Simulation summary

[PET-MAD-S 1.6 (machine-learned potential)] In3GaO6 [R3], -1.2% uniaxial strain parallel to [0001]: energy difference ΔE with respect to the unstrained lattice = 1.004 meV atom⁻¹, uniaxial stress (tension positive) = -2.271 GPa
[LDA] CoNiGeSi [P4mm], +1.5% (100) biaxial strain: DOS within ~0.2 eV of E_F = 0.493 states/eV per atom, Fermi-surface average of v_F = 3.370 10⁵ m/s, energy difference ΔE with respect to the unstrained lattice = 2.041 meV atom⁻¹, average in-plane stress (tensile positive) = 1.900 GPa
[LDA] bct Sn [I4/mmm], relaxed from Immm: DOS within ~0.2 eV of E_F = 0.504 states/eV per atom, Fermi-surface average of v_F = 16.06 10⁵ m/s, Hill shear modulus = 12.57 GPa, Hill-averaged Young's modulus = 35.07 GPa, energy relative to the β-Sn phase = 66.66 meV atom⁻¹, Poisson's ratio (Voigt–Reuss–Hill average) = 0.395; vs experimental value: Sn (I41/amd): shear modulus = 18.4 GPa (cast), Young's modulus = 55 GPa (polycrystal, rolled), Poisson's ratio = 0.33 (293 K, annealed)
[LDA] MgZnO2 [Fd-3m]: calculated band gap E_g = 2.95 eV; vs experimental value: Mg0.5Zn0.5O (alloy): band gap = 4.5 eV (film)
[PBEsol] Sr2NbTiO6 [P4/mmm]: density = 5.511 g/cc, average nearest-neighbor distance ⟨d_NN⟩ = 2.121 Å, unit-cell edge length a = 3.961 Å, unit-cell parameter c = 7.911 Å, mean bond length between the Nb site and its 6 nearest neighbours = 1.985 Å
[PET-OMat-S (machine-learned potential)] PdNiSi2 [P4mm]: volume = 13.0 Å^3/atom
[vdW-DF-cx] In3Al3N4P2 [P3m1]: calculated band gap E_g = 0.00 eV
[PBE] WSe2, sheet, on the lattice of WS2: electron affinity χ = 3.50 eV
[PBE] W4Ge3Si5 [Cm]: calculated band gap E_g = 0.00 eV
[r²SCAN] In3Al4P3As4 [R3m]: hole conductivity effective mass (directional harmonic mean) = 0.264 m_0
[PBEsol] CsMn2P2 [I4/mmm], -1.6% (001) biaxial strain: unit-cell edge length a = 3.697 Å, unit-cell parameter c = 14.66 Å, density = 5.051 g/cc, average nearest-neighbor distance ⟨d_NN⟩ = 2.506 Å, minimum first-shell distance around Mn = 2.248 Å, maximum distance from Mn to its first-shell neighbors = 2.248 Å; vs experimental value: unstrained CsMn2P2 (I4/mmm): a = 4.074, c = 14.12 Å (10 K, X-ray powder diffraction)
[TPSS] MgS [P63mc]: calculated band gap E_g = 3.62 eV
[PET-OMat-S (machine-learned potential)] NaCl-type SnAs: Hill shear modulus = 38.60 GPa, Hill-averaged Young's modulus = 96.83 GPa, elastic stiffness constant C11 = 163.0 GPa, elastic stiffness constant C12 = 17.08 GPa, elastic stiffness constant C44 = 24.47 GPa
[SCAN] PbCaZr2O6 [P4/mmm]: ΔE_f = -3.10 eV per atom
[r²SCAN] Sc2TaNbO8 [P2]: ΔE_f = -3.46 eV per atom
[revPBE] In2TiMoO6 [P4/mmm], lattice parameters set to Li2TiMoO6 values (remark: doubtful): DOS within ~0.2 eV of E_F = 0.454 states/eV per atom